Calculated properties

Bi12TiO20 (space group I23); r2SCAN; modulus of rigidity 31.7 GPa; Young's modulus E 81 GPa
Ni2Ga (space group P63/mmc); r2SCAN; D_calc 9.05 g/cm³; energy relative to competing phases 32 meV per atom; energy of cohesion 4.35 eV/atom; DOS at EF 0.39 per eV per atom
Mg2ZnTe3 (space group Cmc21); HSE06; calculated Eg^dir 3.03 eV; calculated band gap with SOC 2.73 eV
Mg4In2Ga5 (space group P2/m); the RPA on formation and cohesion (on r2SCAN's orbitals) (remark: from fcc In); random-phase-approximation (RPA) formation energy -0.07 eV/atom
CdGaAlSe4 (space group I-4); r2SCAN+rVV10; modulus of rigidity 22 GPa; Young's modulus E 55 GPa
Cd5TeS4 (100) surface (space group I-4m2); r2SCAN+rVV10; surface energy per unit area 0.51 J/m^2
ScCo3B2 (space group P6/mmm), no spin; r2SCAN; average volume per atom 10.0 A^3/atom; vs measured: ScCo3B2 (P6/mmm): volume = 10.23 Å³/atom (diffraction)
Ti2TaMo2 (space group R-3m); r2SCAN; D_calc 9.48 g/cm³; energy relative to competing phases -5 meV per atom; energy of cohesion 5.85 eV/atom; DOS at EF 1.10 per eV per atom
B1 YSe; derived from ABINIT (r2SCAN) and from the RPA on formation and cohesion (on r2SCAN's orbitals); formation energy difference (RPA − DFT) 0.013 eV/atom
SrB2C2 (space group I4/mcm); r2SCAN; modulus of rigidity 98 GPa; Young's modulus E 237 GPa
Sr3TlN (space group P63/mmc); r2SCAN+rVV10; average volume per atom 30.5 A^3/atom
UCu2P2 (space group P-3m1); r2SCAN; largest atom-resolved magnetic moment 1.98 μB; μ_0M_s 0.00 T; magnitude of the spin polarization at the Fermi level 0.00 %; lowest energy among non-FM spin configurations, referenced to FM -13.3 meV per magnetic atom; vs measured: ordered moment = 2 μB (for U)
Ba3PbF8 (space group I4/mmm); r2SCAN; average volume per atom 19.2 A^3/atom
Sr16V12O39 (space group P1); r2SCAN+U; modulus of rigidity 89 GPa; Young's modulus E 222 GPa
MnPd3O8 (space group P2/m); HSE06; calculated band gap 1.27 eV
Hg2PI (space group Pmma); G0W0 with spin-orbit coupling; calculated band gap 1.87 eV
GdVO4 (space group I41/amd); r2SCAN+U; magnetic moment 0.00 μ_B/atom
MgZn2P2 (space group P-4m2); r2SCAN; bulk modulus B0 69 GPa
GdCo2Ni2B (space group Cmm2); r2SCAN (remark: the magnetic order is undecided); magnetic moment 0.83 μ_B/atom
Hf3N4 (space group Pnma); r2SCAN+rVV10; average volume per atom 11.4 A^3/atom; vs measured: Hf3N4 (I-43d): volume = 10.75 Å³/atom (diffraction)
Sr2MgTeO6 (space group C2/m); r2SCAN; magnetic moment 0.00 μ_B/atom
KSbTeO6 (space group Imma); r2SCAN; average volume per atom 14.5 A^3/atom
Hg2BeTe3 (space group Cmc21); r2SCAN+rVV10; D_calc 7.36 g/cm³; energy relative to competing phases 13 meV per atom; energy of cohesion 2.40 eV/atom
ZnBe3Te4 (space group P-43m); HSE06; calculated band gap 2.71 eV